Computed values

## WV2S2Se4 (space group Cm, monoclinic)
HSE06+D3(BJ) results
formation energy: -0.9 eV/atom

## ScNi6P4 (space group P-6m2, hexagonal)
r2SCAN results
resistivity at 300 K: 35 μΩ cm

## W2B (space group I4/mcm), +3% uniaxial strain along [100]
r2SCAN results
lattice constant c: 4.709 Å
density: 16.87 g/cm³
mean distance to the nearest neighbour: 2.375 Å
shortest distance from W to its first shell of neighbours: 2.385 Å
longest distance from W to its first shell of neighbours: 3.060 Å
mean transverse strain: -0.834 %
experiment: unstrained W2B (CuAl2 type (C16), I4/mcm): a = 5.56, c = 4.74 Å; unstrained W2B (tetragonal, I4/mcm): density 17.09 g/cm³ (theoretical (X-ray) density)

## strontium zinc oxide (SrZnO2) (space group P3_121, trigonal)
HISS results
electron effective mass: 0.40 m_e

## SrMgBiH (space group P4/nmm, tetragonal)
HSE06 results
bulk modulus: 35 GPa

## Ba3Si5 (space group P-62m, hexagonal)
r2SCAN+D3(BJ) results
density of states within about 0.2 eV of the Fermi level: 0.329 states/eV per atom

## Mo3W5 (space group Cmmm), on the lattice of Ta3W5
BLYP results
density of states within about 0.2 eV of the Fermi level: 0.496 states/eV per atom

## Ag4SnSb (space group P4/mmm, tetragonal), (110) biaxial strain, ε = +1%
HSE06 results
density of states within about 0.2 eV of the Fermi level: 0.348 states/eV per atom

## Sr4SSe3 (space group Pmmm)
PBEsol results
mean electronic relative permittivity: 5.261
long-wavelength refractive index (mean over directions): 2.294

## ScAlGe (space group Cmcm)
WC results
formation energy: -0.6 eV/atom

## HgGa2SeTe3 (space group P1)
PET-OMat-S (machine-learned potential) results
remark: without LO-TO splitting
highest zone-center phonon: 216 cm-1

## Zr2RuIn (space group P4/mmm), at 16 GPa
PET-OMAD-S (machine-learned potential) results
lowest optical phonon at the zone centre (negative if imaginary): 117.1 cm⁻¹

## Nb2MoZn (space group P4/mmm, tetragonal), -2.25% [110] uniaxial strain
HSE06 results
remark: without LO-TO splitting
highest zone-center phonon: 260 cm-1

## CoCu5 (space group C2/m, monoclinic)
PBEsol+SOC results
magnetic moment: 0.2 μB/atom

## Au2GeSb (space group R3m, rhombohedral)
rev-vdW-DF2 results
density of states within about 0.2 eV of the Fermi level: 0.456 states/eV per atom
mean Fermi velocity: 8.575 10⁵ m/s

## 3R-zinc indium sulfide, (0001) biaxial strain, ε = +1.5%
HSE06+D3 results
lowest optical phonon at the zone centre (negative if imaginary): 38.22 cm⁻¹

## NbIrSi (space group F-43m, cubic)
r2SCAN results
volume: 17 Å³/atom
experiment: NbIrSi (Pnma): volume 14.76 Å³/atom (diffraction)

## lutetium sulfide (Lu2S3) (space group Fddd, orthorhombic), using the Y2S3 cell parameters
HISS results
calculated band gap: 3.3 eV
experiment: unstrained Lu2S3 (corundum, R-3c): band gap 3.18 eV

## delta-hafnium nitride, +5.4% shear, axes [110] and [001]
HSE06 results
density of states within about 0.2 eV of the Fermi level: 0.249 states/eV per atom
mean Fermi velocity: 12.62 10⁵ m/s
shear stress: 7.233 GPa

## TiZr3 (space group Pm-3m, cubic)
r2SCAN results
resistivity times mean free path, ρλ (in the basal plane): 6.394 10⁻¹⁶ Ω m²
resistivity times mean free path, ρλ (along c): 6.420 10⁻¹⁶ Ω m²

## calcium trisulfide (CaS3) (space group Aea2, orthorhombic)
r2SCAN results
lowest optical phonon at the zone centre (negative if imaginary): -47.49 cm⁻¹

## germanium (Ge)
MS-PBEl results
volume: 23 Å³/atom
experiment: volume 22.64 Å³/atom (298 K, diffraction)

## Cd2Zn3S2Te3 (space group R3m, rhombohedral)
r2SCAN results
lattice constant a: 4.249 Å
lattice constant c: 52.32 Å
density: 5.285 g/cm³
mean distance to the nearest neighbour: 2.551 Å

## Hf2TaNbGe2 (space group P-4m2, tetragonal)
optB86b-vdW results
volume: 18 Å³/atom